{"compound": "barium aluminum niobate", "space_group": "P4/mmm, tetragonal", "system": "point defect V_O^{×} (next to 2 Nb), 30-atom cell, from the pure elements", "method": "AM05", "remark": "doubtful: it includes the strain energy of another functional's geometry", "formation energy [eV]": 5.8}
{"compound": "1T-titanium(IV) selenide", "method": "PBE+D3(BJ)", "lattice constant a [Å]": 3.482, "lattice constant c [Å]": 5.846, "experiment": "a = 3.536, c = 6.021 Å (powder X-ray diffraction)"}
{"compound": "rhombohedral boron nitride", "system": "2D sheet, 4 layers", "method": "non-SCC DFTB+LJ (tight binding)", "hole mass (harmonic mean over directions) [m_e]": 0.657}
{"compound": "ZnCd5S6", "space_group": "P31m, trigonal", "method": "PET-OMat-S+D3(BJ) (machine-learned potential)", "energy of mixing from ZnS and CdS in the P63mc structure [meV/atom]": 4.714}
{"compound": "ordered Ge1.5Sn1.5N4", "space_group": "R-3m, rhombohedral", "method": "PBE+D3(BJ)", "mean electron effective mass [m_e]": 0.10}
{"compound": "4H-carborundum", "space_group": "P63mc, hexagonal", "system": "point defect Al_Si (site 2 of 2), 1 in 16", "method": "PBE+rVV10L", "remark": "doubtful: it includes the strain energy of another functional's geometry", "substitution energy [eV]": 1.7}
{"compound": "CuInAlO4", "space_group": "R3m, rhombohedral", "system": "point defect V_O^{×} (next to 1 Cu and 3 In), 28-atom cell, from the pure elements", "method": "PBEsol", "formation energy [eV]": 3.4}
{"compound": "Sn2S3Se", "space_group": "Pmc21", "system": "sheet, 2 layers", "method": "PBE0@PBE", "computed band gap [eV]": 2.3}
{"compound": "Ni3Zn3Ge2", "space_group": "Pmm2, orthorhombic", "method": "vdW-DF2", "density of states within about 0.4 eV of the Fermi level [states/eV per atom]": 0.423}
{"compound": "In2TeSe", "space_group": "R3m", "system": "sheet, 2 layers", "method": "PBE+D3", "remark": "doubtful", "ionization energy [eV]": 4.6}
{"compound": "LaC2", "system": "(001) film, about 13 Å thick, with I for the outermost C", "method": "PBEsol", "work function [eV]": 2.9}
{"compound": "demicheleite-(Cl) (BiSCl)", "space_group": "Pnma", "system": "neutral S-on-Cl antisite, 24-atom cell, from the pure elements", "method": "PBEsol+D3", "remark": "doubtful: it includes the strain energy of another functional's geometry", "formation energy [eV]": 2.3}
{"compound": "diantimony trisulfide", "space_group": "R-3m, rhombohedral", "system": "2D sheet, 1 layer", "method": "PBE+D3(BJ)", "electron affinity [eV]": 5.1}
{"compound": "Pb6S5Se", "space_group": "P2/m, monoclinic", "system": "point defect V_S^{×} (site 3 of 3), 24-atom cell, from the pure elements", "method": "optB86b-vdW", "remark": "doubtful: it includes the strain energy of another functional's geometry", "formation energy [eV]": 2.6}
{"compound": "Ge2Si3C3Sn2", "space_group": "R3m, rhombohedral", "system": "point defect In_Ge (site 2 of 2), 25% In", "method": "PBEsol", "lattice constant a [Å]": 3.573, "lattice constant c [Å]": 46.00, "mean distance from the doped site to its 4 nearest neighbours [Å]": 2.568, "change in volume per atom [%]": 1.806}
{"compound": "Hf3Zr2Sn", "space_group": "Pmm2, orthorhombic", "system": "point defect Sc_Zr (site 3 of 3), 1 in 8", "method": "vdW-DF-cx", "remark": "doubtful: it includes the strain energy of another functional's geometry", "substitution energy [eV]": 0.0}
{"compound": "TaTi2Si3C6", "space_group": "P3m1, trigonal", "system": "point defect N_C (site 5 of 6), 16.7% N", "method": "PBEsol", "remark": "doubtful", "density of states within about 0.4 eV of the Fermi level [states/eV per atom]": 0.189}
{"compound": "beta-lithium aluminide(110)", "system": "9.0 Å film", "method": "r2SCAN+D3(BJ)", "work function [eV]": 4.1}
{"compound": "Pb3STe2", "space_group": "P-3m1", "system": "(10-10) surface, 7.8 Å film", "method": "PBE", "electron affinity [eV]": 4.1}
{"compound": "NbMo", "space_group": "Cmmm", "system": "(100) surface, 9.7 Å film", "method": "PET-OMAD-S (machine-learned potential)", "surface energy [J/m2]": 3.1}
{"compound": "BeGeAs2", "space_group": "R3m", "system": "P substituting for As (next to 1 Be and 3 Ge), 1 in 14", "method": "LDA", "density of states within about 0.4 eV of the Fermi level [states/eV per atom]": 0.077}
{"compound": "zinc-blende AlAs", "space_group": "F-43m", "system": "(110) surface, 6.1 Å film", "method": "PBE", "electron affinity [eV]": 5.0, "experiment": "AlAs (F-43m): electron affinity = 3.5 eV (approximate value)"}
{"compound": "Hf7TiC4N4", "space_group": "Pmm2", "system": "Zr substituting for Hf (site 5 of 5), 1 in 14", "method": "TPSS", "density of states within about 0.4 eV of the Fermi level [states/eV per atom]": 0.194}
{"compound": "ordered NiGe0.25Si0.75", "space_group": "Pm, monoclinic", "system": "point defect As_Si (site 1 of 3), 1 in 12", "method": "PBE", "lattice constant a [Å]": 5.229, "lattice constant b [Å]": 3.421, "lattice constant c [Å]": 5.691, "mean distance from the doped site to its 8 nearest neighbours [Å]": 2.522, "change in volume per atom [%]": 1.050}
{"compound": "wurtzite MgSe", "space_group": "P63mc", "system": "(11-20) surface, 6.3 Å film", "method": "HSE06@PBE", "computed smallest direct gap [eV]": 3.783, "experiment": "bulk MgSe (zinc blende, F-43m): band gap = 4.05 eV (300 K)"}
{"compound": "AlBN2", "space_group": "Pmc2_1", "system": "Zn substituting for B, 1/16 substitution", "method": "PBE+D4", "remark": "doubtful: it includes the strain energy of another functional's geometry", "substitution energy [eV]": 3.5}
{"compound": "magnesium hafnate", "space_group": "C2/m, monoclinic", "method": "MACE-MPA-0 (machine-learned potential)", "formation energy [eV/atom]": -3.3}
{"compound": "dilithium cuprate(010)", "space_group": "Immm, orthorhombic", "system": "3.6 Å film", "method": "LDA", "ionization energy [eV]": 3.1}
{"compound": "MgBrI", "space_group": "P3m1, trigonal", "system": "2D sheet, 1 layer", "method": "PBE+D3(BJ)", "mean distance to the nearest neighbour [Å]": 2.777, "height between the outermost atoms [Å]": 3.190, "lattice constant a [Å]": 3.990}
{"compound": "TiMoN2", "space_group": "P-6m2, hexagonal", "system": "point defect Ti_Mo^{×}, 36-atom cell", "method": "PBE", "mean outward shift of the defect site's first shell of neighbours [Å]": 0.000, "largest shift of a host atom [Å]": 0.022}
{"compound": "MnFePd3Ni3", "space_group": "P-4m2, tetragonal", "method": "PBEsol", "lattice constant a [Å]": 3.679, "lattice constant c [Å]": 7.404}
{"compound": "MnFeTe2", "space_group": "P-3m1", "system": "(11-20) surface, 8.3 Å film", "method": "RPBE", "density of states within about 0.2 eV of the Fermi level [states/eV per atom]": 0.998, "spin polarisation near the Fermi level [%]": -28.86, "largest spin moment on one atom [μB]": 3.843}